- BiGaF6 (space group R-3): DFT-r2SCAN V/N 11.2 Å3/atom
- Ti₃N (space group P6₃22, hexagonal): DFT-r2SCAN V/N 13.8 Å3/atom
- Ba2RhZn3 (space group P63/mmc): DFT-r2SCAN V/N 24.6 Å3/atom
- Mg₃Ag₈Ga₅ (space group I4/mmm, tetragonal), nonmagnetic calculation: DFT-r2SCAN V/N 17.1 Å3/atom
- titanium difluoride (TiF₂) (space group P4₂/mnm, tetragonal): r2SCAN+U V/N 13.4 Å3/atom [measured: TiF2 (Fm-3m): volume = 11.42 Å³/atom (diffraction)]
- CsK₂Cu₂Cl₇ (space group Cmce, orthorhombic): r2SCAN+rVV10 V/N 25.5 Å3/atom
- sodium gallium hydride (NaGaH₄) (space group P3₁21, trigonal): DFT-r2SCAN V/N 12.8 Å3/atom [measured: NaGaH4 (Cmcm): volume = 13.32 Å³/atom (diffraction)]
- LiZn₂InSe₄ (space group Pmn2₁, orthorhombic): DFT-r2SCAN V/N 24.4 Å3/atom
- BaCaMo₂O₈ (space group P3̄m1, trigonal): DFT-HSE06 V/N 19.0 Å3/atom
- ZrNbBe₂B₂ (space group P6₃/mmc, hexagonal): DFT-r2SCAN V/N 10.8 Å3/atom
- Na₄LiB₃O₆ (space group Im3̄m, cubic): DFT-PBE V/N 13.5 Å3/atom
- RbNaP₂O₆ (space group P1, triclinic): DFT-r2SCAN V/N 15.0 Å3/atom
- Sb(N3)3 (space group R-3): r2SCAN+D4 V/N 14.3 Å3/atom
- SrAl₂Se₄ (space group Cccm, orthorhombic): r2SCAN+rVV10 V/N 26.5 Å3/atom
- SrNi₄ZnSi₃ (space group Cmcm, orthorhombic): DFT-r2SCAN V/N 14.6 Å3/atom
- Mo(OH)₃ (space group P1, triclinic): r2SCAN+rVV10 V/N 7.9 Å3/atom